Computed values

* cesium ruthenium platinum phosphide CsRuPt3P2 in P4/nmm: r2SCAN meta-GGA net transport spin polarization along the majority-spin direction 0.0 %, smallest principal plasma frequency 0.27 eV, plasma frequency maximized over polarization directions 3.81 eV, ρλ 26.1 10⁻¹⁶ Ω m², ρλ along the best axis 17.5 10⁻¹⁶ Ω m², √⟨v_F²⟩ 4.65 10⁵ m/s
* ZrRb2Br2Cl4 in I4/m: HSE06 hybrid DFT calculated bandgap energy 4.35 eV [experiment: ZrRb2Br2Cl4 (alloy, Fm-3m): optical gap = 3.78 eV (optical band gap)]
* sodium lutetium indium oxide Na2LuInO4 in R-3m: r2SCAN+rVV10 formation energy -2.52 eV/atom
* Ca2Pd3 intermetallic in Immm: r2SCAN meta-GGA cell volume per atom 20.9 A^3/atom
* CuBa2O2F in R-3m: HSE06 hybrid DFT calculated smallest direct band-gap energy E_g,dir 3.86 eV
* Hg3As2O6 in P-31m: r2SCAN meta-GGA net magnetization 0.00 μB per atom
* Sr(HCO2)(OH) in P-1: r2SCAN meta-GGA net magnetization 0.00 μB per atom
* RbH2I2Br in Imm2: r2SCAN+rVV10 formation energy -0.66 eV/atom
* lithium chromium fluoride Li9Cr2F15 in P-3: r2SCAN+U (remark: the magnetic order is undecided) largest local moment 2.41 Bohr magnetons, μ_0M 0.29 T, min(E_non-FM) − E_FM 0.0 meV per magnetic atom
* bismuth indium selenide BiInSe in R-3m: r2SCAN+rVV10 D_calc 6.92 g/cm^3, ΔE vs. competing phases 60 meV/atom, cohesive energy 3.02 eV/atom, DOS at E_F 0.03 per eV per atom
* lithium zirconium ruthenium hydride LiZrRuH6 in F-43m: r2SCAN meta-GGA net magnetization 0.06 μB per atom
* Lu2NiSn6 intermetallic in Cmmm, ISPIN = 1: r2SCAN+rVV10 cell volume per atom 23.0 A^3/atom [experiment: Lu2NiSn6 (Cmmm): volume = 23.24 Å³/atom (diffraction)]
* sodium manganese oxide NaMn2O4 in P2/m: r2SCAN+U cell volume per atom 12.2 A^3/atom
* antifluorite dicalcium germanide: r2SCAN meta-GGA net magnetization 0.00 μB per atom
* B2 InPd: DFT (PBEsol) logarithmic average phonon frequency ω_log 8.4 meV, λ_L (clean limit) 31 nm, intrinsic coherence length ξ_0 1160 nm, relative width of the superconducting gap distribution on the Fermi surface 73 %, twice the first moment of the Eliashberg function α²F(ω) 54 meV²
* SiP2O7 (silicon diphosphate) in P63/m: r2SCAN meta-GGA high-frequency dielectric constant ε_∞ 2.51, frequency of the lowest-lying optical mode 96 cm⁻¹, top of the phonon spectrum at Γ with the LO–TO correction applied 1292 cm⁻¹, inverse effective dielectric constant (1/ε_∞ − 1/ε_0) 0.226
* Ti2Re intermetallic in P-3m1: r2SCAN meta-GGA ΔE vs. competing phases 4 meV/atom
* ordered Cs2Sn0.5Si0.5P2 in C2: r2SCAN+rVV10 cell volume per atom 34.2 A^3/atom
* SnTe (tin monotelluride) in R-3m: vdW-DF-cx formation energy -0.22 eV/atom [experiment: SnTe (NaCl structure (B1), Fm-3m): formation enthalpy = -0.317 eV/atom (298 K)]
* magnesium nickel arsenide MgNiAs in F-43m: PBEsol with the coupling to phonons γ 5.41 mJ/(mol K²)
* rubidium mercury gold selenide RbHgAuSe2 in Cmme: r2SCAN+rVV10 maximum eigenvalue of the hole effective-mass tensor 2.79 m₀, splitting between the top two valence bands at the VBM 0.25 eV, minimum energy separation to the next conduction band for states near the CBM 0.39 eV, minimum splitting between the top two valence bands near the VBM 0.18 eV
* actinium technetium silicide AcTc4Si2 in Cmmm: isotropic Eliashberg theory in PBEsol isotropic Eliashberg T_c 4.2 K
* TbTl7 intermetallic in P4/mmm: r2SCAN meta-GGA (remark: 4f moments left out) net magnetization 0.00 μB per atom
* S3BrCl in Pc: r2SCAN+rVV10 calculated bandgap energy 1.92 eV
* BaMg2PdPt intermetallic in I4mm: isotropic Eliashberg theory in PBEsol isotropic Eliashberg T_c 0.0 K
* GaAg2Te2Br in I-4m2: HSE06 hybrid DFT calculated bandgap energy 0.82 eV
* calcium beryllium oxide CaBeO2 in I-42d: r2SCAN meta-GGA cell volume per atom 10.1 A^3/atom
* ZrO2 (zirconium oxide) in Pbcm: a symmetry test for piezoelectricity abs(d_33) 0.0 pC/N, maximum thickness-mode coupling k_t² for longitudinal bulk acoustic waves 0.0 %, maximum longitudinal piezoelectric strain coefficient 0.0 pC/N, maximum longitudinal piezoelectric constant e_33 0.00 C/m2, maximum effective transverse piezoelectric coefficient e31,f 0.00 C/m2, largest g_33 over all crystal orientations 0 mV m/N
* V3Ru3Si2 in R32: r2SCAN+rVV10 D_calc 8.30 g/cm^3, ΔE vs. competing phases 94 meV/atom, cohesive energy 6.11 eV/atom, DOS at E_F 0.86 per eV per atom
* SbO2F in C2/c: the Bethe-Salpeter equation (on r2SCAN's bands) E_b^BSE (lowest singlet exciton) 0.513 eV, energy of the first bright exciton relative to the lowest singlet exciton 0.000 meV, total oscillator strength per unit volume of the lowest-energy bright exciton 0.24 per nm³, exciton singlet–triplet splitting 150.1 meV
* AcMg2 intermetallic in P63/mmc: linear response in PBEsol electron-phonon coupling parameter λ_el-ph 0.90
* Zr4CuSi in I422: r2SCAN meta-GGA formation energy -0.44 eV/atom